Simulation summary

crystal & space group & case & theory & mean atomic volume [A^3/atom] & experiment \\
\hline
BSi2As & I-42d & -1.5% biaxial strain in the (001) plane & MACE-MPA-0 (machine-learned potential) & 15.9 & - \\
rhombohedral Sc$_2$GeSe$_4$ & R$\bar{3}$m & - & r²SCAN+D3(BJ) & 25.5 & - \\
AuAg & P-6m2 & - & r2SCAN meta-GGA & 17.5 & - \\
c-ZrO$_2$ & - & - & SCAN & 11.0 & volume 11.34 Å³/atom (diffraction) \\
Y2Fe2CSi2 & C2/m & at 1.5 GPa & DFT-LDA & 14.4 & - \\
orthorhombic lead aluminum niobium oxide (Pb$_2$AlNbO$_6$) & Pmm2 & - & HSE06 hybrid DFT & 12.3 & - \\
orthorhombic intermetallic Ag$_2$In & Cmcm & +0.75% biaxial strain in the (001) plane & GGA-PBEsol & 18.4 & - \\
Ti6AlSi & P-6m2 & - & r2SCAN meta-GGA & 16.0 & - \\
rhombohedral Sb$_2$Se$_2$Te & R$\bar{3}$m & - & PET-OMat-S+D3(BJ) (machine-learned potential) & 28.2 & Sb2Se2Te (R3m): volume 28.79 Å³/atom (diffraction) \\
PtZn3 & Pmm2 & - & DFT-LDA & 13.6 & - \\
InAlPSb & Pmm2 & -1% biaxial strain in the (001) plane & r2SCAN meta-GGA & 27.0 & - \\
TaNi5 & Cmmm & - & HISS & 11.3 & - \\
NaScAg2Cl6 & R3 & - & GGA-PBEsol & 23.2 & - \\
cubic AgInC$_4$N$_4$ & P$\bar{4}$3m & at 6 GPa & DFT-LDA & 21.7 & - \\
tetragonal gold indium bismuth antimonide (Au$_2$In$_2$BiSb) & P$\bar{4}$m2 & +3% biaxial strain in the (001) plane & PET-OMat-S (machine-learned potential) & 27.1 & - \\
Sr4Sb2O & I4mm & +1.2% biaxial strain in the (001) plane & PET-OMat-S+D3(BJ) (machine-learned potential) & 30.4 & - \\